Crystal  Symmetry  Method  Result  lab value
OsTe2  Pnnm  r2SCAN  G 85 GPa; Young's modulus 210 GPa  -
ZrCuCsSe3  Cmcm, orthorhombic  r2SCAN  atomic volume 27 Å3/atom  volume = 26.32 Å³/atom (153 K, diffraction)